{"formula": "Ga2Al2SiO8", "sg": "C2/m", "xc": "MACE-MPA-0+D3(BJ) (machine-learned potential)", "Hill-averaged shear modulus GH [GPa]": 97.71, "Hill-averaged Young's modulus [GPa]": 246.9, "isotropic Poisson ratio (VRH)": 0.263, "longitudinal sound velocity vl (polycrystalline) [km/s]": 8.254, "transverse elastic wave velocity in the polycrystal [km/s]": 4.678, "θD from the mean sound velocity [K]": 718.9}
{"formula": "SnSe2 (tin diselenide)", "sg": "Fd-3m", "xc": "PET-MAD-S 1.6 (machine-learned potential)", "Hill-averaged shear modulus GH [GPa]": 22.45, "Hill-averaged Young's modulus [GPa]": 56.57, "second-order elastic constant C11 [GPa]": 58.94, "second-order elastic constant C12 [GPa]": 29.38, "second-order elastic constant C44 [GPa]": 29.72, "isotropic Poisson ratio (VRH)": 0.260}
{"formula": "Al4P2AsSb", "sg": "R3m", "xc": "PET-MAD-S 1.6 (machine-learned potential)", "Hill-averaged shear modulus GH [GPa]": 38.06, "Hill-averaged Young's modulus [GPa]": 96.16, "second-order elastic constant C11 [GPa]": 121.7, "second-order elastic constant C12 [GPa]": 42.00, "second-order elastic constant C13 [GPa]": 35.15, "second-order elastic constant C33 [GPa]": 142.4}
{"formula": "CsRbPtI6", "sg": "F-43m", "xc": "GGA-PBEsol", "Hill-averaged shear modulus GH [GPa]": 5.97, "Hill-averaged Young's modulus [GPa]": 15.34, "highest Gamma-point phonon wavenumber of the calculated cell [cm⁻¹]": 182.5, "mixing energy relative to Rb2PtI6 and Cs2PtI6 in the Fm-3m structure [meV atom⁻¹]": 0.501, "isotropic Poisson ratio (VRH)": 0.285, "longitudinal sound velocity vl (polycrystalline) [km/s]": 1.893}
{"formula": "ThCoSn", "sg": "P-62m", "xc": "PET-OMat-S (machine-learned potential)", "Hill-averaged shear modulus GH [GPa]": 48.32, "Hill-averaged Young's modulus [GPa]": 126.2, "second-order elastic constant C11 [GPa]": 159.5, "second-order elastic constant C12 [GPa]": 74.19, "second-order elastic constant C13 [GPa]": 84.35, "second-order elastic constant C33 [GPa]": 171.8}
{"formula": "In6Sb2AsP3", "sg": "P31m", "xc": "GGA-PBE", "Hill-averaged shear modulus GH [GPa]": 23.82, "Hill-averaged Young's modulus [GPa]": 61.22, "highest Gamma-point phonon wavenumber of the calculated cell [cm⁻¹]": 286.1, "mixing energy relative to In2AsP and In2SbP in the P3m1 structure [meV atom⁻¹]": -0.362, "isotropic Poisson ratio (VRH)": 0.285, "empirically estimated Vickers hardness [GPa]": 3.597}
{"formula": "Lu3GaO6", "sg": "R-3", "xc": "SevenNet-l3i5 (machine-learned potential)", "Hill-averaged shear modulus GH [GPa]": 67.54, "Hill-averaged Young's modulus [GPa]": 177.8, "second-order elastic constant C11 [GPa]": 274.3, "second-order elastic constant C12 [GPa]": 107.2, "second-order elastic constant C13 [GPa]": 120.2, "second-order elastic constant C33 [GPa]": 212.6}
{"formula": "Al2CS", "sg": "R3m", "xc": "PET-MAD-S 1.6+D3(BJ) (machine-learned potential)", "Hill-averaged shear modulus GH [GPa]": 68.14, "Hill-averaged Young's modulus [GPa]": 167.0, "second-order elastic constant C11 [GPa]": 231.3, "second-order elastic constant C12 [GPa]": 57.08, "second-order elastic constant C13 [GPa]": 33.73, "second-order elastic constant C33 [GPa]": 204.5}
{"formula": "CoRhAgCu", "sg": "P1", "xc": "MACE-MPA-0 (machine-learned potential)", "Hill-averaged shear modulus GH [GPa]": 47.42, "Hill-averaged Young's modulus [GPa]": 127.8, "highest Gamma-point phonon wavenumber of the calculated cell [cm⁻¹]": 233.7, "mixing energy relative to Co2AgCu and Rh2AgCu in the Cm structure [meV atom⁻¹]": -13.97, "isotropic Poisson ratio (VRH)": 0.347, "longitudinal sound velocity vl (polycrystalline) [km/s]": 4.526}
{"formula": "YLaGe2O7", "sg": "C2", "xc": "MACE-MPA-0 (machine-learned potential)", "Hill-averaged shear modulus GH [GPa]": 30.56, "Hill-averaged Young's modulus [GPa]": 83.57, "highest Gamma-point phonon wavenumber of the calculated cell [cm⁻¹]": 791.6}
{"formula": "In2GaN3", "sg": "Cm", "xc": "r2SCAN+D3(BJ)-ATM", "Hill-averaged shear modulus GH [GPa]": 69.71, "Hill-averaged Young's modulus [GPa]": 182.3, "isotropic Poisson ratio (VRH)": 0.308, "empirically estimated Vickers hardness [GPa]": 10.53, "longitudinal sound velocity vl (polycrystalline) [km/s]": 6.094, "transverse elastic wave velocity in the polycrystal [km/s]": 3.211}
{"formula": "B1 lutetium nitride", "xc": "GGA-PBE", "Hill-averaged shear modulus GH [GPa]": 146.0, "Hill-averaged Young's modulus [GPa]": 344.7, "second-order elastic constant C11 [GPa]": 367.7, "second-order elastic constant C12 [GPa]": 85.48, "second-order elastic constant C44 [GPa]": 149.4, "isotropic Poisson ratio (VRH)": 0.180}
{"formula": "cubic cesium lead fluoride", "xc": "GGA-PBE", "Hill-averaged shear modulus GH [GPa]": 15.69, "Hill-averaged Young's modulus [GPa]": 41.51, "second-order elastic constant C11 [GPa]": 79.00, "second-order elastic constant C12 [GPa]": 18.95, "second-order elastic constant C44 [GPa]": 9.85, "isotropic Poisson ratio (VRH)": 0.322}
{"formula": "YScN2", "sg": "Pmmn", "xc": "PET-MAD-S 1.6 (machine-learned potential)", "Hill-averaged shear modulus GH [GPa]": 133.8, "Hill-averaged Young's modulus [GPa]": 315.1, "isotropic Poisson ratio (VRH)": 0.178, "longitudinal sound velocity vl (polycrystalline) [km/s]": 8.140, "transverse elastic wave velocity in the polycrystal [km/s]": 5.095, "θD from the mean sound velocity [K]": 709.8}
{"formula": "rock-salt hafnium nitride", "sg": "Fm-3m", "lab value": "shear modulus = 141 GPa (isotropic average), Young's modulus = 411 GPa (rock salt), C11 = 679 GPa (295 K, neutron scattering), C12 = 119 GPa (rock salt), C44 = 150 GPa (295 K, neutron scattering), Poisson's ratio = 0.25 (cubic)", "xc": "CHGNet 0.3.0 (machine-learned potential)", "Hill-averaged shear modulus GH [GPa]": 45.01, "Hill-averaged Young's modulus [GPa]": 127.3, "second-order elastic constant C11 [GPa]": 324.8, "second-order elastic constant C12 [GPa]": 210.0, "second-order elastic constant C44 [GPa]": 38.22, "isotropic Poisson ratio (VRH)": 0.414}
{"formula": "Ti3CN2", "sg": "P-3m1", "xc": "SevenNet-0 (machine-learned potential)", "Hill-averaged shear modulus GH [GPa]": 154.4, "Hill-averaged Young's modulus [GPa]": 394.1, "second-order elastic constant C11 [GPa]": 488.2, "second-order elastic constant C12 [GPa]": 179.5, "second-order elastic constant C13 [GPa]": 211.9, "second-order elastic constant C33 [GPa]": 456.0}